Calculated properties

formula, symmetry, case, measured, method, calculated bandgap energy [eV]
Cs2Pt4SeS5, Cm, -, -, SCAN, 1.54
CuCrS2 (copper chromium disulfide), No. 194, -, "CuCrS2 (R3m): band gap = 0.83 eV (nanostructure, UV-vis-NIR absorption)", r2SCAN, 0.89
Ti2Te3, R-3, +3% biaxial strain in the (10-10) plane, -, v2-sregTM, 0.00
Mg2Zn2SSe3, R3m, -, -, MS-PBEl, 2.09
LuZnSn, P63/mmc, -, -, HSE06, 0.00
Al6GaIn3As6Sb4, No. 5, +2% axial strain in the [100] direction, -, sX-LDA, 0.93
RhIrMo6, No. 200, -, -, AM05, 0.00
AuCl3, P21/c, -, -, HSE06+D3, 2.60
AlCu3Ru, No. 107, in the CoCu3Al lattice, -, AM05, 0.00
Zn4SrGe3, No. 123, -, -, r2SCAN, 0.00
CuAlTe2 (copper aluminum ditelluride), No. 122, -0.75% axial strain in the [001] direction, unstrained CuAlTe2 (I-42d): band gap = 2.06 eV, B3LYP, 2.52
Ga4PtIrSr2, No. 38, "+1.5% (001) biaxial strain, out-of-plane dimension fixed", -, LDA, 0.00
Hf2Ti2PdCu, Cmmm, -1.2% biaxial strain in the (001) plane, -, PBEsol, 0.00
C2N2O6S2, No. 15, -, -, r2SCAN+rVV10, 4.14
Ru5Ir, No. 65, -, -, r2SCAN, 0.00
BeCN2, No. 122, -, -, evGW0@PBEsol, 7.04
TiWBa2O6, No. 225, in the Sr2WTiO6 lattice, -, HSE06, 0.00
GaCo3, No. 221, ε_biax = +2% in the (001) plane, -, OFR2, 0.00
MnRb3O4, No. 121, -, -, HSE06, 3.70
GeCrF6, No. 148, -, -, r2SCAN, 0.00
Pb2SiO4 (lead orthosilicate), No. 26, in the Pb2GeO4 lattice, -, BEEF-vdW, 1.79
Mg5PbSe6, No. 12, -, -, HSE06, 2.26
In4Pt4Co4Zr3Hf, No. 215, ferromagnetic alignment, -, PBEsol, 0.00
Al2Si2TeSe, No. 10, -, -, HSE06, 1.63
Zn6Fe, No. 225, -, -, r2SCAN, 0.00
Al8P5Bi3, No. 38, -, -, HSE06, 0.73
CoIrFe4Si2, No. 115, -, -, HSE06, 0.00
C6H6N4O2, No. 2, under 4 GPa, -, HSE06+D3, 3.76
1T-niobium disulfide, -, under 1 GPa, "NbS2 (phase not stated) at ambient pressure: band gap = 0 eV (a metal, no gap)", HSE06+D3(BJ), 0.00
CoFe, No. 62, -, "CoFe (phase not stated): band gap = 0 eV (metallic, no gap)", LDA, 0.00
Ga3Hf2, No. 63, -, -, r2SCAN, 0.00
B2 PdAl, Pm-3m, "+1% uniaxial strain along [111], other dimensions held", -, r2SCAN+rVV10, 0.00